{"compound": "WTi3Si4", "space_group": "Pmm2", "system": "-0.5% biaxial strain in the (010) plane", "method": "PBEsol", "cell volume per atom [Å3/atom]": 14}
{"compound": "rock salt ytterbium monoselenide", "system": "(001)-plane biaxial strain: +3%", "method": "PBE", "cell volume per atom [Å3/atom]": 27, "measured": "unstrained YbSe (Fm-3m): volume 22.67 Å³/atom (diffraction)"}
{"compound": "K₅NaSe₃", "space_group": "P-62m, No. 189", "method": "SevenNet-l3i5 (machine-learned potential)", "cell volume per atom [Å3/atom]": 38}
{"compound": "HfO₆SnSr₂", "space_group": "I4/m, No. 87", "system": "uniaxial [110] strain of +1%", "method": "SevenNet-0+D3(BJ) (machine-learned potential)", "cell volume per atom [Å3/atom]": 14}
{"compound": "GaSe₄Ta₄Te₄", "space_group": "F-43m, No. 216", "method": "PBE", "cell volume per atom [Å3/atom]": 26, "measured": "volume 24.51 Å³/atom (295 K, diffraction)"}
{"compound": "Hg4SSe2Te", "space_group": "P3m1", "method": "PBEsol", "cell volume per atom [Å3/atom]": 29}
{"compound": "HfZrN2", "space_group": "P4/mmm", "system": "+1% uniaxial strain along [100]", "method": "r2SCAN", "cell volume per atom [Å3/atom]": 12}
{"compound": "Ba₂O₉SrTi₃", "space_group": "Pmm2, No. 25", "system": "uniaxial [100] strain of +0.5%", "method": "SevenNet-l3i5+D3(BJ) (machine-learned potential)", "cell volume per atom [Å3/atom]": 13}
{"compound": "Fe₂MnNi₉", "space_group": "Cmmm, No. 65", "system": "(001)-plane biaxial strain: -0.8%", "method": "MEAM (force field)", "cell volume per atom [Å3/atom]": 11}
{"compound": "rhombohedral AlBiO₃", "method": "PET-OMat-S (machine-learned potential)", "cell volume per atom [Å3/atom]": 11}
{"compound": "MoN₂Nb", "space_group": "P4/mmm, No. 123", "method": "MACE-MPA-0 (machine-learned potential)", "cell volume per atom [Å3/atom]": 11}
{"compound": "α-cesium lead tribromide", "method": "PBE", "cell volume per atom [Å3/atom]": 43, "measured": "volume 40.45 Å³/atom (diffraction)"}